Calculated properties

Ag2TaNbO6 [R3], +1% biaxial strain in the (0001) plane / DFT-PBE / volume 12.7 Å³/atom
trigonal Se1 Te2 Zn3 [P-3m1] / DFT-PBEsol / volume 21.1 Å³/atom
monoclinic Ge4 Si7 Sn3 [Cm], biaxial ε<sub>∥</sub> = +2.4%, (010) plane / optB88-vdW / volume 25.5 Å³/atom
trigonal C3 Nb1 Si2 [P3m1], biaxial ε<sub>∥</sub> = -2.4%, (11-20) plane / DFT (LDA) / volume 11.0 Å³/atom
tetragonal Ba2 O6 Ti1 Zr1 [P4/mmm] / PET-OMat-S (machine-learned potential) / volume 14.1 Å³/atom
MgZnO2 [C2/m] / SevenNet-l3i5+D3(BJ) (machine-learned potential) / volume 9.7 Å³/atom
tetragonal O5 Ta1 V1 [I4mm] / DFT-PBE / volume 17.4 Å³/atom [observed: O5 Ta1 V1 (Pnma): volume = 16.19 Å³/atom (diffraction)]
rhombohedral Ba1 F4 Hg1 [R-3m] / WC / volume 16.8 Å³/atom